Zr3Er4O12 in No. 2, U: 5, valence: 3
functional: r2SCAN+U, with Er³⁺ and U = 5 eV
band gap with the 4f electrons by r2SCAN+U: 4.69 eV

orthorhombic zinc germanium nitride, O(i) defect
functional: r2SCAN, against HSE06's band edges
defect's donor level, below the conduction-band bottom: 1.89 eV
defect's acceptor level, above the valence-band top: 2.69 eV
defect's deepest level, from the nearer band edge: 1.36 eV

Y16LiSi31 in No. 42
functional: r2SCAN
volume: 19.1 Å³/atom

Ti2ZrO6 in No. 1, Se(i) defect
functional: the study of a defect in HSE06 (with r2SCAN's lattice and size correction)
defect's donor level by HSE06, below the conduction-band bottom: 0.97 eV
defect's acceptor level by HSE06, above the valence-band top: 3.61 eV
defect's deepest level by HSE06, from the nearer band edge: 2.09 eV

(100)-oriented ε-FeSi-type nickel monosilicide surface
functional: RPA, on RPBE's structures
adsorption energy of CO in the RPA: -0.75 eV

HgTl2SiSe4 in No. 121
functional: r2SCAN+rVV10
density: 7.39 g/cm³
energy above competing phases: -1 meV/atom
cohesive energy: 3.11 eV/atom
measured: density = 7.39 g/cm³ (tetragonal, X-ray density)

Al5Ba4 in No. 194
functional: r2SCAN
density: 3.94 g/cm³
energy above competing phases: -14 meV/atom
cohesive energy: 3.20 eV/atom
states at Fermi level: 0.40 per eV per atom
measured: density = 3.88 g/cm³ (single crystal, measured density)

(010)-oriented MoTi3C3 surface in No. 63
functional: PBEsol
work function: 4.11 eV

(10-1)-oriented Ir4La8Ca surface in No. 12
functional: r2SCAN
surface energy: 0.52 J/m2

(001)-oriented Dy3Sb2Te surface in No. 71
functional: r2SCAN+rVV10
work function: 3.02 eV

Al3Ta5C in No. 193
functional: r2SCAN
energy of the cheapest swap of two unlike atoms: 2.43 eV

Zn3CdTe4 in No. 215, F(i) defect
functional: the study of a defect in DD-RSH-CAM (with r2SCAN+rVV10's lattice and size correction)
defect's donor level by DD-RSH-CAM, below the conduction-band bottom: 2.14 eV
defect's acceptor level by DD-RSH-CAM, above the valence-band top: 0.35 eV
defect's deepest level by DD-RSH-CAM, from the nearer band edge: 0.35 eV

GaZnON in No. 29
functional: r2SCAN
bulk modulus: 170 GPa

ScAl3N4 in Amm2
functional: r2SCANh
magnetic moment: 0.00 μB/atom

chalcopyrite CuInS2 in I-42d, no spin
functional: r2SCAN
formation energy: -0.65 eV/atom
measured: CuInS2 (I-42d): formation enthalpy = -222 kJ/mol (give or take 0.034, from 902 to 1,110 K, by Knudsen-cell mass spectrometry)

Pt2Rb2Ge in No. 166
functional: r2SCAN+rVV10
volume: 35.7 Å³/atom

HfSnO4 in Cmmm, (100) surface
functional: r2SCAN
adsorption energy of whole H2 in r2SCAN: -0.17 eV

NaMn4N4 in I4/m
functional: r2SCAN
shear modulus: 52.1 GPa
Young's modulus: 135 GPa

LiRhTe2 in P-3m1, (0001) surface
functional: RPBE
remark: on (0001), O next to Li, H to Te
barrier to splitting gaseous H2O in RPBE: 0.13 eV
barrier to splitting adsorbed H2O in RPBE: 0.68 eV
transition-state energy for splitting H2O in RPBE: 0.127 eV

(011)-oriented ScTe2 surface in No. 71
functional: r2SCAN+rVV10
work function: 5.47 eV

nickel(III) oxide (Ni2O3) in No. 167
functional: r2SCAN+U
largest atomic moment: 1.17 μB
magnetisation: 0.51 T
size of the spin polarisation at Fermi level: 100 %

(0001)-oriented TiLaSbO6 surface in No. 149
functional: r2SCAN
remark: perhaps lowered by a distortion
surface energy: 1.18 J/m2

(100)-oriented copper aluminate spinel surface
functional: r2SCAN
adsorption energy of whole H2 in r2SCAN: -0.07 eV

La4ON2 in R-3m
functional: r2SCAN+rVV10
volume: 21.2 Å³/atom